Task: estimate the DFT-PBE result for Hf2PtNiSn2 in R3m.
Answer: calculated E_gap 0.58 eV

Q: What does PET-MAD-S 1.6 (machine-learned potential) give for delta-niobium mononitride (lattice fixed to that of ZrN)?
A: The incompressibility is 211 GPa.
Experimentally, NbN (Fm-3m) has a bulk modulus of 319 GPa (on a polycrystal).